DFT results

| Formula | Symmetry | Case | Functional | Remark | Result | measured |
|---|---|---|---|---|---|---|
| intermetallic VMoPt14 | Imm2, orthorhombic | - | SOGGA | - | near-Fermi-level density of states (DOS, window half-width ≈ 0.4 eV) 1.298 states/eV per atom | - |
| molybdenum niobium sulfide (MoNbS4) | Pmma, orthorhombic | - | mBEEF | doubtful: it includes the strain energy of another functional's geometry | formation energy per atom -0.94 eV per atom | - |
| Ba4YSbS8 | Cmmm, orthorhombic | - | r2SCAN meta-GGA | doubtful | average electron effective mass 0.43 m_e | - |
| barium tin fluoride (BaSnF6) | Fm-3m, cubic | +0.8% equibiaxial strain in (111) | HSE06 hybrid DFT | - | computed VBM–CBM gap 8.12 eV | - |
| Al2GeO | I-42d, tetragonal | - | SevenNet-l3i5 (machine-learned potential) | - | arithmetic mean of the Voigt and Reuss shear moduli 43.71 GPa; Young's modulus (Voigt–Reuss–Hill average) 122.7 GPa; c11 275.2 GPa; c12 215.7 GPa; c13 166.9 GPa; c33 272.9 GPa | - |
| Cd5MgSSe5 | P3m1, trigonal | - | DFT-LDA | - | formation energy per atom -0.68 eV per atom | - |
| FeBi2O6 | Pnnm | at 10 GPa | r2SCAN meta-GGA | - | magnetic moment 0.15 Bohr magnetons per atom | - |
| huanzalaite (MgWO4) | - | +1% equibiaxial strain in (001) | HSE06 hybrid DFT | - | computed direct gap E_g,dir 4.952 eV; reciprocal of the direction-averaged inverse hole effective mass 2.403 m_e; E_strained − E_unstrained 1.463 meV atom⁻¹; average of the two in-plane principal stresses (tension taken as positive) 2.503 GPa | unstrained MgWO4 (wolframite, monoclinic, P2/c): band gap 4.06 eV |
| chalcopyrite CuGaS2 | - | - | HSE06 hybrid DFT | - | computed direct gap E_g,dir 2.197 eV; reciprocal of the direction-averaged inverse hole effective mass 0.504 m_e | band gap 2.4 eV (chalcopyrite, direct), hole mass 0.69 m_e (single crystal, Hall-effect analysis) |
| hafnium telluride (HfTe2) | P6_3mc, hexagonal | +1.6% equibiaxial strain in (0001) | r2SCAN+D3(BJ) | - | mean atomic volume 32.0 Å³/atom | - |
| PrSCl | P4/nmm | - | TASK | - | magnetic moment 0.67 Bohr magnetons per atom | - |
| gold tin telluride (AuSn2Te3) | Immm, orthorhombic | - | PET-OMat-S (machine-learned potential) | without LO-TO splitting | highest Γ-point phonon frequency 107 cm⁻¹ | - |
| MoGeO4 | I4_1md, tetragonal | - | SCAN+rVV10 | - | near-Fermi-level density of states (DOS, window half-width ≈ 0.4 eV) 0.146 states/eV per atom; near-E_F spin polarization 95.64 %; largest local magnetic moment (spin contribution) 1.765 μ_B | - |
| Zn2SiO4-II | - | - | HSE06 hybrid DFT | - | computed direct gap E_g,dir 4.735 eV | Zn2SiO4 (willemite, R-3): band gap 5.4 eV |
| intermetallic NiAuPd3Al | P-6m2, hexagonal | - | DFT (PBEsol) | - | mean atomic volume 14.4 Å³/atom | - |
| cubic SnTe | - | - | HSE06 hybrid DFT | doubtful: it includes the strain energy of another functional's geometry | ΔE (vs. I4/mmm phase) -57.18 meV atom⁻¹ | - |